| crystal | space group | method | result | measured |
|---|---|---|---|---|
| Ca2Ni3O8 | P4_332 | r2SCAN+U+rVV10 | volume 11.1 Å³/atom | - |
| CsNb16Si4Te16 | P4/m | r2SCAN+rVV10 | formation energy -0.75 eV/atom | - |
| Mo2Ir2B | P63/mmc | r2SCAN | bulk modulus 309 GPa | - |
| MgScCrS4 | Imma | r2SCAN | density 2.93 g/cm³; energy above competing phases 27 meV/atom; cohesive energy 4.63 eV/atom | - |
| MgVO2 | I41/amd | r2SCAN+U | bulk modulus 177 GPa | - |
| II-Ni4Nb2O9 | - | r2SCAN+U | volume 10.6 Å³/atom | volume = 10.57 Å³/atom (diffraction) |
| TlSc3S5 | C2/m | r2SCAN+rVV10 | bulk modulus 49 GPa | - |
| Sc6Hf2N7 | P-3m1 | PBEsol | formation energy -1.93 eV/atom | - |
| Ti2VC3 | C2/m | r2SCAN | shear modulus 209 GPa; Young's modulus 502 GPa | - |
| (0001)-oriented KMgSnSbO6 surface | P-3 | r2SCAN+rVV10 | surface energy 0.31 J/m2 | - |
| K2CuSbSe4 | I-4 | HSE06 | computed band gap 1.57 eV | - |
| SiS | P2_1/c | HSE06+D3 | computed least direct gap 1.01 eV; density 2.35 g/cm³; energy above competing phases 77 meV/atom | SiS (phase not stated): density = 1.853 g/cm³ (288 K) |